HSE06 predicts that Tl3SCl (space group No. 12) has a theoretical E_g^dir of 1.57 eV.

r2SCAN+rVV10 predicts that SnSO4Br2 (space group No. 2) has a theoretical E_g^dir of 2.28 eV.

HSE06 predicts that AsPS3 (space group No. 1) has a theoretical E_g^dir of 2.42 eV.

r²SCAN predicts that Y2TiSiO7 (space group Pm) has a theoretical E_g^dir of 4.42 eV.

HSE06 gives PdCs2Cl6 (space group No. 139) a theoretical E_g^dir of 1.90 eV.

HSE06 predicts that CsCuCdTe2 (space group I-4m2) has a theoretical E_g^dir of 2.15 eV.

HSE06 gives Y2C3N6 (space group No. 12) a theoretical E_g^dir of 3.79 eV.

Experimentally, In2ZnSe4 (I-42m) has a band gap of 1.82 eV (film, 293 K, optical absorption). HSE06 predicts that defect stannite In2ZnSe4 has a theoretical E_g^dir of 1.81 eV.

HSE06 predicts that NbTlOBr4 (space group No. 5) has a theoretical E_g^dir of 2.10 eV.

Measurements on Cu2CsCl3 (Cmcm) find an optical gap of 4.33 eV (film, 90 K, optical absorption). HSE06 gives Cu2CsCl3 (space group No. 63) a theoretical E_g^dir of 3.69 eV.

HSE06 predicts that IrScPr2O6 (space group No. 14) (remark: 4f levels left out) has a theoretical E_g^dir of 3.66 eV.

rev-vdW-DF2 gives Cu2SrO3 (space group No. 65) a theoretical E_g^dir of 0.41 eV.